Calculated properties

Zn2HfGeO6 [R3] by DFT (PBE) -> volume 10.9 Å³/atom
HfWO4 [Pmn21] by DFT (PBE) -> volume 12.2 Å³/atom
ScBiSb2Te6 [Pm] by PBE+D3(BJ) -> volume 31.4 Å³/atom
HfAl [P-6m2] by SevenNet-0 (machine-learned potential) -> volume 19.6 Å³/atom
Pd3Pb [Pm-3m] by r2SCAN meta-GGA -> volume 16.9 Å³/atom [experiment: volume 16.16 Å³/atom (diffraction)]
Zn6TeS2Se3 [C2] by PET-OMAD-S+D3(BJ) (machine-learned potential) -> volume 21.4 Å³/atom
Ca6SiGeN2 [Fm-3m] by PET-OMat-S (machine-learned potential) -> volume 22.3 Å³/atom
GaAl4P5 [I-4m2] by DFT (PBE) -> volume 20.9 Å³/atom
AlInSb2 [P-4m2] by MACE-MPA-0 (machine-learned potential) -> volume 32.8 Å³/atom
BN [P-6m2] by rev-vdW-DF2 -> volume 8.9 Å³/atom [experiment: BN (F-43m): volume 5.91 Å³/atom (diffraction)]
Sn4GeSeTe4 [R3m] by PET-OMAD-S (machine-learned potential) -> volume 29.0 Å³/atom
rock-salt AlAs [Fm-3m] by r2SCAN meta-GGA -> volume 18.2 Å³/atom [experiment: AlAs (F-43m): volume 22.67 Å³/atom (diffraction)]
TaV3P4 [Cm] by SevenNet-l3i5 (machine-learned potential) -> volume 14.3 Å³/atom
Sc2AlInO6 [Cm] by MACE-MPA-0 (machine-learned potential) -> volume 12.5 Å³/atom
In2Al4As3P3 [P3m1] by PET-OMat-S (machine-learned potential) -> volume 24.0 Å³/atom
MnP-type NiSi by DFT-LDA -> volume 11.5 Å³/atom [experiment: volume 12.09 Å³/atom (diffraction)]